First-principles data

Crystal & Space group & Case & Theory & Remark & Result & lab value \\
\hline
monoclinic KCr$_{5}$Se$_{8}$ & C2/m, #12 & - & r²SCAN+rVV10 & - & calculated widest DOS gap near the Fermi level E$_{F}$ 0.509 eV; calculated energy gap between occupied and unoccupied states 0.509 eV & - \\
wolframite-type gallium orthotantalate & P2/c, #13 & - & DD-r²SCANH+SOC & - & calculated widest DOS gap near the Fermi level E$_{F}$ 6.022 eV; calculated energy gap between occupied and unoccupied states 6.022 eV & band gap 4.61 eV (powder, diffuse reflectance) \\
cubic Fr$_{2}$TlAlF$_{6}$ & Fm-3m, #225 & $\mathrm{Ge_{Al}}$, 1-in-4 replacement & HSE & - & calculated widest DOS gap near the Fermi level E$_{F}$ 4.508 eV; calculated energy gap between occupied and unoccupied states 0.000 eV & - \\
alpha-GeTe & R3m & - & HSE & - & calculated widest DOS gap near the Fermi level E$_{F}$ 0.772 eV; calculated energy gap between occupied and unoccupied states 0.772 eV & optical gap 0.8 eV (crystalline, approximate absorption edge, probably Burstein-shifted above the true gap) \\
monoclinic Sr$_{2}$AlBiO$_{6}$ & P2$_{1}$/c, #14 & $\mathrm{Ge_{Al}}$, 1-in-4 replacement & WC & - & calculated widest DOS gap near the Fermi level E$_{F}$ 1.960 eV; calculated energy gap between occupied and unoccupied states 0.000 eV & - \\
orthorhombic Y$_{3}$GaS$_{6}$ & Cmc2$_{1}$, #36 & $\mathrm{Pb_{Ga}}$, 1-in-4 replacement & r²SCAN+rVV10 & - & calculated widest DOS gap near the Fermi level E$_{F}$ 1.261 eV; calculated energy gap between occupied and unoccupied states 0.323 eV & undoped Y3GaS6 (Cmc21): band gap 2.88 eV (powder, optical absorption edge) \\
wurtzite-stannite Cu$_{2}$HgSiS$_{4}$ & - & $\mathrm{Sn_{Hg}}$, 1-in-4 replacement & HSE & - & calculated widest DOS gap near the Fermi level E$_{F}$ 1.675 eV; calculated energy gap between occupied and unoccupied states 1.675 eV & - \\
rhombohedral Ca$_{4}$NiO$_{6}$ & R-3c, #167 & - & HSE & doubtful & calculated widest DOS gap near the Fermi level E$_{F}$ 3.043 eV & - \\
Zr2Sn2S7Se & Pm & neutral Zr interstitial, 24-atom cell & HSE06+D3(BJ) & - & calculated widest DOS gap near the Fermi level E$_{F}$ 0.480 eV; calculated energy gap between occupied and unoccupied states 0.000 eV & - \\
monoclinic Rb$_{2}$MgZn$_{2}$Se$_{4}$ & C2/m, #12 & - & r²SCAN & - & calculated widest DOS gap near the Fermi level E$_{F}$ 2.586 eV; calculated energy gap between occupied and unoccupied states 2.586 eV & - \\
Rb2TeN2 & C2/c & Si substituting for N, 1 in 12 & GGA-PBEsol & - & calculated widest DOS gap near the Fermi level E$_{F}$ 0.665 eV; calculated energy gap between occupied and unoccupied states 0.331 eV & - \\
monoclinic nickelous oxalate & P2$_{1}$/c, #14 & $\mathrm{Va_{O}}$ (q = 0) (2-fold site), supercell size: 28 atoms & DD-RSH-CAM & not the ground state & calculated widest DOS gap near the Fermi level E$_{F}$ 4.539 eV; calculated energy gap between occupied and unoccupied states 4.539 eV; net magnetic moment of the simulation cell (spin only) 8 Bohr magnetons; largest local spin magnetic moment μ$_{spin}$ 1.858 Bohr magnetons & - \\
O9 S2 U1 & #2 & N_{O} center (site 2 of 9), with 2.78% nitrogen & r²SCAN & doubtful & calculated widest DOS gap near the Fermi level E$_{F}$ 1.697 eV & - \\
rhombohedral Si$_{3}$C & R3, #146 & $\mathrm{N_{C}}$ (site 3 of 3), 1-in-12 replacement & HSE & doubtful: a missing or small moment may come from starting with too little spin, or none & calculated widest DOS gap near the Fermi level E$_{F}$ 0.610 eV; calculated energy gap between occupied and unoccupied states 0.000 eV & - \\
tetragonal InGa$_{7}$P$_{8}$ & I-4m2, #119 & $\mathrm{As_{P}}$ (next to 4 Ga), 1-in-16 replacement & HSE & - & calculated widest DOS gap near the Fermi level E$_{F}$ 2.127 eV; calculated energy gap between occupied and unoccupied states 2.127 eV & - \\
Rb2RhCo2S4 & Fmmm & Ir substituting for Co, 1 in 8 & GW (G0W0@r²SCAN) & - & calculated widest DOS gap near the Fermi level E$_{F}$ 0.865 eV; calculated energy gap between occupied and unoccupied states 0.865 eV & - \\